Calculated properties

- InSbO₄ (F-43m): PBEsol ΔEf -1.09 eV/atom
- BaSrCaMoO6 (F-43m): r2SCAN ΔEf -2.90 eV/atom
- ZnNb₄GeC₂ (P-6m2): HSE06 (remark: doubtful: it includes the strain energy of another functional's geometry) ΔEf -0.57 eV/atom
- Mn4CoPd (P4/mmm): PBEsol (remark: doubtful) ΔEf 0.02 eV/atom
- Ga₂InBaGe (Imm2): AM05 ΔEf -0.39 eV/atom
- LaGa3Al (I4mm): PBEsol ΔEf -0.49 eV/atom
- W₃Ta (Immm): PBEsol ΔEf -0.09 eV/atom
- Zn₂SO (Pm): PBEsol+D3 ΔEf -1.24 eV/atom
- BaBS₃ (P1): SevenNet-0 (machine-learned potential) ΔEf -1.14 eV/atom
- Gd₅AsSb₄ (I4/mmm): MS-PBEl (remark: doubtful: it includes the strain energy of another functional's geometry) ΔEf -1.21 eV/atom
- AgCNS (Pnnm): HSE06 ΔEf 0.18 eV/atom [measured: AgCNS (C2/c): formation enthalpy 21 kcal/mol]
- TiTa2V3N6 (P3m1): HSE06 (remark: doubtful: it includes the strain energy of another functional's geometry) ΔEf -1.27 eV/atom
- YGaAl2N4 (P-42m): r2SCAN ΔEf -1.18 eV/atom
- GaCd₂NaO₄ (I-42m): WC (remark: doubtful: it relaxed to a cell whose proportions differ from the given one's by over 8%) ΔEf -1.49 eV/atom
- SnCrO₄ (P2₁3): r2SCAN+rVV10 ΔEf -1.74 eV/atom
- Mg₆Ca₃SrBa₂ (C2/m): r2SCAN ΔEf -0.03 eV/atom
- GdCo2IrPt2 (Imma): MACE-MPA-0 (machine-learned potential) ΔEf -0.40 eV/atom
- Ni₂PtMo (Pmm2): SevenNet-0 (machine-learned potential) ΔEf -0.21 eV/atom
- AuPtCa₂ (P4/mmm): SCAN ΔEf -0.98 eV/atom
- RhAl3 (P63/mmc): PBEsol ΔEf -0.64 eV/atom
- orthorhombic ZrCaO₃: r2SCAN ΔEf -3.60 eV/atom [measured: formation enthalpy -1767 kJ/mol (298 K, Kubaschewski's thermochemical tables)]
- Hf₂P₂Se (P-3m1): PBEsol ΔEf -0.81 eV/atom
- Hf₃N (P6₃22): PBEsol ΔEf -1.03 eV/atom
- Al₂YSc₂N₅ (R3m): r2SCAN+D3(BJ) ΔEf -1.76 eV/atom
- TiLi₂I₆ (R-3): PET-OMAD-S+D3(BJ) (machine-learned potential) ΔEf -1.29 eV/atom
- BiScKCsS₄ (P2/m): PBEsol ΔEf -1.30 eV/atom
- InLa₂Si₂ (Immm): LDA ΔEf -0.66 eV/atom
- PdSrO₃ (P6₃22): r2SCAN ΔEf -1.67 eV/atom
- Ga₃Rh₂CuSc₃ (P-62m): LDA (remark: doubtful: it includes the strain energy of another functional's geometry) ΔEf -0.77 eV/atom
- Ga5AlSb6 (R3): MACE-MPA-0 (machine-learned potential) ΔEf -0.17 eV/atom
- PbSiTeO6 (P312): PBEsol ΔEf -1.70 eV/atom
- FeAl2 (Fddd): RPA@r2SCAN ΔEf -0.30 eV/atom [measured: FeAl2 (P-1): formation enthalpy -18.9 kcal/mol (298 K)]